Simulation summary

- PdSeS (P212121): r2SCAN+rVV10 bulk modulus 49 GPa
- Hf2 Te3 (P3m1): r2SCAN+D4 bulk modulus 37 GPa
- B16 Os1 V15 (Pmm2): r²SCAN bulk modulus 294 GPa
- Ca1 F4 Sr1 (P4/mmm): r²SCAN bulk modulus 81 GPa
- Bi2CdO4 (P21/c): r2SCAN+rVV10 bulk modulus 40 GPa
- Cs2HgCd2Te4 (Ibam): r2SCAN+rVV10 bulk modulus 20 GPa
- In34 N36 W1 (P3): r²SCAN bulk modulus 133 GPa
- Ca1 Mg4 Te5 (R-3m): r2SCAN+rVV10 bulk modulus 49 GPa
- Nb8 O24 Sn1 Sr3 (C2): r²SCAN bulk modulus 107 GPa
- LaBe12Si (C2/m): r²SCAN bulk modulus 110 GPa
- Mg1 N3 Sc1 Zr1 (C2/m): r²SCAN bulk modulus 199 GPa
- C1 Sc2 Se1 (Fd-3m): r²SCAN bulk modulus 123 GPa
- CsAlTiO4 (Pna21): r²SCAN bulk modulus 36 GPa
- B2 Be1 O4 (R-3): r²SCAN bulk modulus 267 GPa
- Cl1 In1 (Cmcm): r²SCAN bulk modulus 15 GPa
- K1 O12 Rb1 Sn2 Ti2 Y2 (P21): r2SCAN+rVV10 bulk modulus 113 GPa
- Ba1 La5 Te8 (I-4): r2SCAN+rVV10 bulk modulus 51 GPa
- Ga1 O1 Sb1 Sr1 (R3m): r2SCAN+rVV10 bulk modulus 56 GPa
- Al3 Mg1 Na1 O12 Si2 Ti1 (C2): r²SCAN bulk modulus 73 GPa
- HgAlSiAs3 (C222): r2SCAN+rVV10 bulk modulus 73 GPa
- Au11 Bi6 Re1 Sb12 Te6 (P-3): r²SCAN bulk modulus 74 GPa
- B4 K1 O10 Tl3 Zn2 (P-1): r²SCAN bulk modulus 27 GPa
- Cd1 I4 In1 Li1 (Pnma): r²SCAN bulk modulus 13 GPa
- O25 Sc11 V4 (P1): r2SCAN+U bulk modulus 187 GPa
- Nb2GeC MAX phase (P63/mmc): r2SCAN+rVV10 bulk modulus 211 GPa
- BaAcSiO3N (Pnma): r²SCAN bulk modulus 106 GPa
- α-GaTe: r2SCAN+rVV10 bulk modulus 24 GPa [experimental value: bulk modulus 30 GPa (lattice constants under pressure)]
- Cr2 O7 Ti2 (Pc): r2SCAN+U bulk modulus 209 GPa
- Ni1 Pd2 Ti1 (Cmcm): r²SCAN bulk modulus 201 GPa
- Gd1 Mg11 O36 Si11 Ti1 (Pm): r²SCAN bulk modulus 213 GPa
- Hf1 N3 Ta1 (Ibca): r²SCAN bulk modulus 265 GPa
- TaIr3Au2 (P-3m1): r²SCAN bulk modulus 248 GPa